Simulation summary

formula, space group, case, theory, remark, result, measured
rhombohedral ordered PbZr₀.₅Hf₀.₅O₃, "R3m, no. 160", -, SevenNet-0 (machine-learned potential), -, V/N 15.0 Å^3/atom, -
Ga2AsSb, I-42d, -, hybrid DFT (HSE06), -, calculated energy band gap 0.92 eV, "GaAs0.5Sb0.5 (alloy, F-43m): band gap = 0.81 eV"
orthorhombic Cs₃Po₂TaTe₂, "Fmm2, no. 42", -, DFT-PBEsol, -, E_f -0.65 eV atom⁻¹, -
rhombohedral Ba₃O₈Ta₂, "R3̄m, no. 166", -, EV93, -, calculated minimum direct energy gap 5.359 eV, -
tetragonal AcHNaP, "P4/nmm, no. 129", -, SevenNet-0 (machine-learned potential), -, V/N 21.1 Å^3/atom, -
W2SiGe, Pmmm, -, DFT (r2SCAN), -, frequency of the lowest Γ-point optical mode (negative values denote imaginary frequencies) -123.8 cm⁻¹, -
rhombohedral Ge₂Mo₃V₃, "R32, no. 155", -, hybrid DFT (HSE06), -, "near-Fermi-level density of states (DOS, window half-width ≈ 0.2 eV) 0.303 states/eV per atom", -
orthorhombic As₄Ba₂Mn₃O₂Ti, "Fmmm, no. 69", -, DFT-PBEsol, not the ground state, mixing energy relative to BaTi₂As₂O and BaMn₂As₂O in the P4/mmm structure -10.15 meV per atom; Poisson's ratio (Voigt–Reuss–Hill average) 0.267; isotropic aggregate VP 4.557 km s⁻¹; polycrystalline shear wave velocity 2.569 km s⁻¹; θD from elastic constants 324.5 K, -
tetragonal AgAl₂Zr, "P4/mmm, no. 123", fixed ZrCuAl₂ cell, optB88-vdW, -, "near-Fermi-level density of states (DOS, window half-width ≈ 0.2 eV) 0.386 states/eV per atom; ⟨vF⟩ 5.766 10⁵ m/s", -
hexagonal InPdTi, "P6₃/mmc, no. 194", -, MACE-MPA-0 (machine-learned potential), -, E_f -0.42 eV atom⁻¹, -
tetragonal BiIn₂P, "I4̄2d, no. 122", -, DFT (r2SCAN), -, V/N 31.4 Å^3/atom, -
trigonal As₄Ca₃Cu₂Mg₂, "P3̄m1, no. 164", -, DSH, -, calculated minimum direct energy gap 1.659 eV, -
orthorhombic CSi, "Imm2, no. 44", at 15 GPa, DFT (r2SCAN), without LO-TO splitting, highest Γ-point phonon frequency 966 cm⁻¹, "CSi (3-layer polytype, F-43m) at ambient pressure: highest zone-centre phonon = 795 cm⁻¹ (Raman)"
WIrO4, Cmmm, -, hybrid DFT (HSE06), without LO-TO splitting, highest Γ-point phonon frequency 805 cm⁻¹, -
tetragonal LuMo₅, "P4/mmm, no. 123", +1% [100] uniaxial strain, TM, -, "near-Fermi-level density of states (DOS, window half-width ≈ 0.2 eV) 0.761 states/eV per atom; E(ε) − E(0) 1.569 meV per atom; uniaxial tensile stress (negative in compression) 2.929 GPa", -
rhombohedral CsS₂Sc, "R3̄m, no. 166", -, DFT (LDA), without LO-TO splitting, highest Γ-point phonon frequency 332 cm⁻¹, -
In4Sb3Bi, P-43m, "+4.5% biaxial strain in the (001) plane, other dimensions held", LDA+SOC, -, frequency of the lowest Γ-point optical mode (negative values denote imaginary frequencies) 37.40 cm⁻¹, -
rhombohedral IrRbSe₂, "R3̄m, no. 166", -, DFT (r2SCAN), -, calculated energy band gap 1.21 eV, -
BaPdTe, F-43m, -, DFT (r2SCAN), -, E_f -1.15 eV atom⁻¹, -
orthorhombic CSiTa₂, "Imm2, no. 44", fixed W₂SiC cell, PET-MAD-S 1.6 (machine-learned potential), -, frequency of the lowest Γ-point optical mode (negative values denote imaginary frequencies) 151.9 cm⁻¹, -
BaAcGaO4, I4mm, -, DFT (r2SCAN), -, εs 24.7, -
orthorhombic AgCaTe₃Y, "Cmcm, no. 63", -, PET-OMAD-S+D3(BJ) (machine-learned potential), -, frequency of the lowest Γ-point optical mode (negative values denote imaginary frequencies) 39.59 cm⁻¹, -
tetragonal Fe₂GeSiY, "I4mm, no. 107", -, DFT-PBEsol, -, V/N 15.0 Å^3/atom, -
monoclinic CrNbO₆Sr₂, "C2/m, no. 12", -, WC, not the ground state, largest on-site spin moment 2.549 Bohr magnetons, -